Simulation summary

| Formula | Symmetry | System | experiment | Method | Remark | Volume [Å³ per atom] |
|---|---|---|---|---|---|---|
| VCo5Al2 | R-3m | - | - | PBEsol | doubtful | 11.2 |
| YSc₂Ga₂N₅ | R3m, #160 | - | - | PBEsol | - | 11.1 |
| ZrPtO₄ | I4₁md, #109 | - | - | r²SCAN | - | 12.0 |
| LaBiFe₂O₆ | Pmn2₁, #31 | - | - | r²SCAN | - | 12.2 |
| TaNb₄CrC₃ | Cm, #8 | - | - | r²SCAN | - | 13.4 |
| Xe | P6₃/mmc, #194 | under 4 GPa pressure | - | rVV10 | - | 41.3 |
| NdBi2O4Cl | P4/mmm | - | volume 17.16 Å³/atom (diffraction) | BEEF-vdW | - | 18.2 |
| V₁₀Fe | C2/m, #12 | - | - | MACE-MPA-0 (machine-learned potential) | - | 13.0 |
| GaB₃N₄ | Imm2, #44 | under 4 GPa pressure | - | r²SCAN+D4 | - | 9.6 |
| CoCu₄Al₇ | Cmm2, #35 | under 16 GPa pressure | - | r²SCAN | - | 12.4 |
| PdPbS₂Te | C2/m, #12 | - | - | r²SCAN+rVV10 | - | 28.4 |
| hexagonal ErMnO₃ | P6₃cm, #185 | - | volume 12.32 Å³/atom (293 K, diffraction) | PBE+U | - | 12.6 |
| ordered Ta₀.₅Nb₀.₅W | Fm-3m, #225 | - | - | vdW-DF2 | - | 18.0 |
| C₂H₆N₁₀O₂ | P-1, #2 | - | volume 8.73 Å³/atom (153 K, diffraction) | r²SCAN+D3(BJ) | - | 8.7 |
| BaMn2NP | Cmcm | - | - | r²SCAN | not the ground state; doubtful: it relaxed to a cell whose proportions differ from the given one's by over 8% | 19.0 |
| Zr₃Sn | I-4, #82 | - | Zr3Sn (Pm-3n): volume 22.31 Å³/atom (diffraction) | PBEsol | - | 22.7 |
| SrTi₃O₇ | P2₁/m, #11 | +2% uniaxial deformation along [100] | - | PBEsol | - | 12.2 |
| Rh₂Pt₂Ni₃Al₇ | P4/mmm, #123 | - | - | HSE06 | - | 12.9 |
| Mn₆O | P-31m, #162 | -2.25% uniaxial deformation along [11-20] | - | r²SCAN | - | 9.9 |
| Sr₂NiPd | P6₃/mmc, #194 | - | - | r²SCAN | - | 31.2 |
| MgCd₃Se₃Te | Pmm2, #25 | +0.5% isotropic strain within the (001) plane | - | r²SCAN | - | 24.0 |
| ordered RuSi₀.₅Ge₀.₅ | P2₁, #4 | - | - | HSE06 | - | 13.5 |
| UIr₂Si₂ | P4/nmm, #129 | - | volume 16.25 Å³/atom (diffraction) | PET-OMat-S (machine-learned potential) | not the ground state | 16.7 |
| HgP₂ | R3m, #160 | - | - | r²SCAN+rVV10 | - | 22.8 |
| VHfS₄ | I-4, #82 | AFM, alternating (001) planes | - | PBEsol | - | 24.1 |
| K₄CuCl₅ | R3m, #160 | - | - | PBEsol | - | 34.9 |
| RhCu₇ | Fm-3m, #225 | - | - | r²SCAN+rVV10 | - | 11.7 |
| In7GaSe4S4 | P3m1 | -0.75% uniaxial strain along [0001] | - | HSE06+D3 | - | 27.8 |
| Hg2Be2SeTe3 | P3m1 | +2.4% biaxial strain in the (10-10) plane | - | r²SCAN | - | 28.2 |
| LaMn₂GeSi | I4mm, #107 | +1% isotropic strain within the (001) plane | - | PBEsol | - | 17.1 |
| C₁₃H₁₂N₂O₂ | P-1, #2 | +1.6% isotropic strain within the (001) plane | unstrained C13H12N2O2 (P-1): volume 10.06 Å³/atom (298 K, diffraction) | r²SCAN+D3(BJ) | - | 9.4 |
| ZnSnO₃ | Amm2, #38 | - | - | HSE06 | - | 16.8 |